Computed values

Cu in I4/mmm by GFN1-xTB (tight binding) -> volume 14.1 Å³ per atom; vs measured: Cu (Fm-3m): volume 11.58 Å³/atom (diffraction)
ordered Ge0.25Si0.75O2 in P3, at 3 gigapascals by rigid-ion Morse (force field) -> volume 16.2 Å³ per atom
NiFe in R-3m by r2SCAN meta-GGA (remark: doubtful: it includes the strain energy of another functional's geometry) -> energy relative to the C2/m structure 22.14 meV/atom
HfNbCN in R3m, +1.5% uniaxial strain along [1-100] by TPSS -> density of states within about 0.2 eV of the Fermi level 0.337 states/eV per atom, mean Fermi velocity 6.631 10⁵ m/s
3C-SiC in F-43m by r2SCAN+D4 -> volume 10.3 Å³ per atom; vs measured: volume 10.35 Å³/atom (diffraction)
Sc2PbS4 in Pnma, under biaxial strain of +2.4% in the (001) plane by DFT (PBEsol) -> electron effective mass 0.64 electron masses
Zn2GaAl3O8 in Cm, -4.5% biaxial strain in the (010) plane by DFT-LDA (remark: doubtful) -> hole mass (harmonic mean over directions) 1.646 m_e
YGa3N4 in Pc by DFT (PBE) (remark: doubtful) -> hole mass (harmonic mean over directions) 0.544 m_e